Calculated properties

According to vdW-DF2, iridium indium bismuth oxide (IrIn₂BiO₈) (space group Cmmm) (+0.8% (001) biaxial strain) has a density of electronic states g(E) within roughly 0.4 eV on either side of the Fermi level of 0.262 states/eV per atom, a spin polarization ratio near the Fermi energy of 15.28 % and a highest spin moment of any atom of 0.818 μB.
At the PBEsol level, NiAs-type niobium(II) sulfide shows a Debye temperature ΘD from the average sound velocity of 537.5 K.
At the EAM (force field) level, Zr2CoNi (space group Amm2) (-3% uniaxial strain along [001]) (remark: doubtful: it relaxed to a cell whose proportions differ from the given one's by over 8%) shows a volume per atom of 15.8 A^3/atom.
At the SevenNet-l3i5 (machine-learned potential) level, LaCuSb2O7Cl (space group P4/mmm) shows an elastic stiffness c44 of 18.85 GPa, a VRH Poisson's ratio of 0.362, a longitudinal sound velocity vl (polycrystalline) of 5.789 km s⁻¹, a polycrystalline transverse sound velocity of 2.694 km s⁻¹ and a Debye temperature ΘD from the average sound velocity of 365.1 K.
According to r²SCAN, YVOSe₂ (space group C2/m) (ferromagnetic order) has a density of electronic states g(E) within roughly 0.2 eV on either side of the Fermi level of 0.129 states/eV per atom, a spin polarization ratio near the Fermi energy of 82.61 % and a highest spin moment of any atom of 1.913 μB.
At the r²SCAN level, Sc₄TiMnPt₆ intermetallic (space group P-3m1) shows a volume per atom of 17.3 A^3/atom.
At the r²SCAN+rVV10 level, IrCo₂ intermetallic (space group P-3m1) (remark: doubtful: it includes the strain energy of another functional's geometry) shows a formation energy of 0.07 eV/atom.
According to PET-OMat-S (machine-learned potential), Cr₃Cu intermetallic (space group P6₃/mmc) has a bulk modulus of 178 GPa.
According to WC, niobium aluminum tin carbide (Nb₆AlSnC₂) (space group Fm-3m) has a calculated band gap of 0.00 eV.
According to PET-OMat-S (machine-learned potential), W₂Pt₄Ni₃ intermetallic (space group C2/m) (+2.4% [100] uniaxial strain) has a strain energy of 5.044 meV/atom and a longitudinal stress in uniaxial tension (+) or compression (−) of 4.650 GPa.
At the r²SCAN level, niobium zirconium tungsten carbide (NbZrW₂C₄) (space group P-1) shows a volume per atom of 11.1 A^3/atom.
According to HSE06, magnesium cadmium mercury sulfide (MgCd₂Hg₂S₅) (space group R3m) has a calculated minimum vertical band gap of 1.423 eV.
According to HSE06, BaCa2Zn2MgCd (space group R3m) has a calculated band gap of 0.00 eV.
According to TM, Nb₃W₇ intermetallic (space group C2/m) has a density of electronic states g(E) within roughly 0.2 eV on either side of the Fermi level of 0.436 states/eV per atom.
At the PBEsol level, copper strontium selenide (Cu₂SrSe₂) (space group P-3m1) shows a volume per atom of 20.4 A^3/atom.
At the SevenNet-l3i5 (machine-learned potential) level, TiFePd₂ intermetallic (space group I4/mmm) shows a bulk modulus of 206 GPa.
At the HSE06+D3 level, tetradymite-type Bi₂Te₂Se (+4.5% [11-20] uniaxial strain) shows a calculated band gap of 0.38 eV. As measured, Bi2Te2Se (R-3m) has a band gap of 0.3 eV (n-type).
At the TASK level, titanium molybdenum germanide (TiMoGe) (space group Pnma) shows a density of electronic states g(E) within roughly 0.4 eV on either side of the Fermi level of 0.464 states/eV per atom.
At the HSE06+D3 level, C5H14ClN3 (space group P21/c) (at 6 GPa) shows a calculated band gap of 5.75 eV.
At the vdW-DF2 level, TiNbMoCu intermetallic (space group Pmmm) (+0.5% (001) biaxial strain) shows a density of electronic states g(E) within roughly 0.4 eV on either side of the Fermi level of 0.969 states/eV per atom, a strain energy of 0.454 meV/atom and an average in-plane normal stress (+ tensile, − compressive) of 0.990 GPa.
According to r²SCAN+rVV10, Pb₄O₂TeSe (space group Amm2) (remark: doubtful: it includes the strain energy of another functional's geometry) has a formation energy of -0.78 eV/atom.
At the rev-vdW-DF2 level, 1T-platinum(IV) selenide (space group P-3m1) (-0.5% [11-20] uniaxial strain) shows a density of electronic states g(E) within roughly 0.2 eV on either side of the Fermi level of 0.279 states/eV per atom, an average vF of 4.232 10⁵ m/s, a strain energy of 0.198 meV/atom and a longitudinal stress in uniaxial tension (+) or compression (−) of -0.602 GPa.
According to PET-OMAD-S (machine-learned potential), yttrium zirconium germanide (YZr₂Ge₄) (space group Immm) has a formation energy of -0.76 eV/atom.
At the PBEsol level, Hf₃W intermetallic (space group Immm) (lattice parameters set to Ta₃W values) shows a polycrystalline transverse sound velocity of 2.045 km s⁻¹ and a Debye temperature ΘD from the average sound velocity of 265.6 K.
At the LDA level, magnesium tin lead telluride (MgSn₂PbTe₄) (space group P2/m) (remark: doubtful: it includes the strain energy of another functional's geometry) shows a formation energy of -0.42 eV/atom.
According to r²SCAN, nickel palladium telluride (NiPd₃Te₆) (space group Cm) (lattice parameters set to Pd₃PtTe₆ values) has a density of electronic states g(E) within roughly 0.2 eV on either side of the Fermi level of 0.409 states/eV per atom.
According to OFR2, Mo₂Ru₇Co intermetallic (space group P3m1) has a magnetization M of 0.08 μB per atom.
At the vdW-DF3-opt2 level, barium bismuth hydride (Ba₂BiH) (space group P4/nmm) shows a volume per atom of 32.2 A^3/atom.
At the mBEEF level, InS (space group Pnnm) (+3% shear strain between [010] and [001]) shows a calculated minimum vertical band gap of 2.128 eV. Experiment gives unstrained InS (orthorhombic, Pnnm) a smallest direct gap of 2.58 eV (single crystal, 10 K, optical absorption).
According to HSE06, Ti3C2O (space group C2/m) has a Debye temperature ΘD from the average sound velocity of 918.6 K.
At the r²SCAN+rVV10 level, Cr₂NiIr₅ intermetallic (space group I4/mmm) shows a density of electronic states g(E) within roughly 0.2 eV on either side of the Fermi level of 0.920 states/eV per atom, a spin polarization ratio near the Fermi energy of 37.27 % and a highest spin moment of any atom of 2.476 μB.
At the HSE06 level, molybdenum cobalt nickel silicide (Mo₃Co₂NiSi₃) (space group P3m1) shows a volume per atom of 13.9 A^3/atom.